DFT results

InGaAl₄As₄P₂ [Cm] | r²SCAN | E<sub>form</sub> -0.57 eV/atom
HfZr<sub>2</sub>Pd<sub>4</sub>As<sub>4</sub> [Pm, No. 6], uniaxial strain ∥ [001]: +1.5% | mBEEF (remark: doubtful: the average over energy may be far from the value at the Fermi level itself, and can even change the other way) | electronic DOS in a window of about ±0.4 eV centered on the Fermi energy 0.210 states/eV per atom
Fe3Al2Si [P-3m1], +1% biaxial strain in the (0001) plane | r²SCAN | computed band-gap energy 0.00 eV
C<sub>16</sub>H<sub>15</sub> [P-1, No. 2], P = 0.5 GPa | rVV10 | lowest optical-branch frequency at the BZ center (negative for an imaginary mode) 57.16 cm⁻¹
Al<sub>3</sub>Se<sub>2</sub>S [C2/m, No. 12], C2/m atomic arrangement | PET-MAD-S 1.6 (machine-learned potential) | E<sub>form</sub> -0.55 eV/atom
C<sub>14</sub>H<sub>8</sub>Se<sub>2</sub> [P2<sub>1</sub>/c, No. 14], P = 1.5 GPa | r2SCAN+D3(BJ) | computed band-gap energy 2.45 eV
YNi2Ga [P63/mmc], -1.5% biaxial strain in the (0001) plane | PBEsol | electronic DOS in a window of about ±0.2 eV centered on the Fermi energy 0.564 states/eV per atom | elastic strain energy 6.482 meV/atom | average in-plane stress (tensile positive) -4.135 GPa
Ta<sub>2</sub>GaC [R-3m, No. 166] | r2SCAN-L | average volume per atom 14.5 A^3/atom
WMo<sub>3</sub>P<sub>6</sub>Sb<sub>2</sub> [Cm, No. 8] | r²SCAN | E<sub>form</sub> -0.30 eV/atom
FePt<sub>3</sub>Zn<sub>2</sub> [P4/mmm, No. 123] | HSE06 | computed band-gap energy 0.00 eV
La<sub>2</sub>PdNiSb<sub>2</sub> [P-6m2, No. 187] | PBEsol | bulk elastic modulus 89 GPa
NiPdAu7 [P-31m] | r²SCAN | E<sub>form</sub> 0.02 eV/atom
ilmenite NiTiO<sub>3</sub>, uniaxial strain ∥ [0001]: -2% | HSE06 | total magnetic moment per atom 0.40 Bohr magnetons per atom; vs measured: unstrained NiTiO3 (R-3): saturation moment per atom 0.446 μB (in a saturating field, 1.5 K, pulsed-field magnetisation)
Li<sub>2</sub>CdSiTe<sub>4</sub> [I-42m, No. 121], uniaxial strain ∥ [001]: -2.25% | PBEsol | average volume per atom 29.4 A^3/atom
ordered Sn₀.₂₅Ge₀.₇₅S₀.₂₅Te₀.₂₅Se₀.₅ [Aem2] | mBEEF (remark: doubtful: it includes the strain energy of another functional's geometry) | energy per atom referenced to the Pm-ordered phase with 62% unlike pairs 10.05 meV/atom
MgLu<sub>3</sub>Rh<sub>3</sub>Cu<sub>2</sub> [Amm2, No. 38], biaxially strained by -0.8% in the (001) plane | PBEsol | electronic DOS in a window of about ±0.2 eV centered on the Fermi energy 0.415 states/eV per atom | elastic strain energy 1.131 meV/atom | average in-plane stress (tensile positive) -1.277 GPa